| Crystal | Symmetry | Theory | Remark | Maximum zone-center phonon frequency (no LO-TO splitting) [cm⁻¹] | measured |
|---|---|---|---|---|---|
| Al5Ag | P2/m | EAM (force field) | without LO-TO splitting | 284 | - |
| Al4SiO8 | C2/m | rigid-ion Morse (force field) | without LO-TO splitting | 971 | - |
| CdHgZn3S5 | R3m | PBEsol | without LO-TO splitting | 339 | - |
| Ti2HfN3 | P-3m1 | PBEsol | without LO-TO splitting | 579 | - |
| Nb2ZrCN2 | Immm | PBEsol | without LO-TO splitting | 674 | - |
| Zn2PI | R3m | SevenNet-l3i5+D3(BJ) (machine-learned potential) | without LO-TO splitting | 344 | - |
| BiPbAg2Li4 | R3m | PBEsol | without LO-TO splitting | 315 | - |
| Pb3S2Se | I4/mmm | PET-OMAD-S (machine-learned potential) | without LO-TO splitting | 178 | - |
| InGa5P6 | Cm | MACE-MPA-0 (machine-learned potential) | without LO-TO splitting | 360 | - |
| Bi2AlGa | P3m1 | r2SCAN | without LO-TO splitting | 289 | - |
| Cd2HgSSe2 | Imm2 | PET-OMAD-S (machine-learned potential) | without LO-TO splitting | 252 | - |
| LuRbOS | R3m | MACE-MPA-0 (machine-learned potential) | without LO-TO splitting | 356 | - |
| NiCo4Fe2 | C2/m | MEAM (force field) | without LO-TO splitting | 371 | - |
| ZnMg4O5 | Immm | rigid-ion Morse (force field) | without LO-TO splitting | 676 | - |
| Ti5Te2Se2 | C2/m | PET-OMat-S (machine-learned potential) | without LO-TO splitting | 293 | - |
| CrPbO4 | Cmmm | PBEsol | without LO-TO splitting | 662 | CrPbO4 (P21/c): highest zone-centre phonon 879 cm⁻¹ (295 K, Raman scattering) |
| Cr2Nb2CN | P4mm | SevenNet-0 (machine-learned potential) | without LO-TO splitting | 588 | - |
| Sn2ZnPt | P-3m1 | PET-OMAD-S (machine-learned potential) | without LO-TO splitting | 225 | - |
| BiSbSe3 | R3m | PBEsol+D3(BJ) | without LO-TO splitting | 205 | - |
| Ni2PAs | C2/m | PET-OMat-S (machine-learned potential) | without LO-TO splitting | 347 | - |
| NiPdSi2 | Pmn21 | PBEsol | without LO-TO splitting | 436 | - |
| TaNbC2 | C2/m | SevenNet-0 (machine-learned potential) | without LO-TO splitting | 556 | - |
| Al4GaAs5 | Cm | PET-OMat-S (machine-learned potential) | without LO-TO splitting | 360 | - |
| Hg5Se4Te | I-4m2 | PBEsol+D3 | without LO-TO splitting | 187 | - |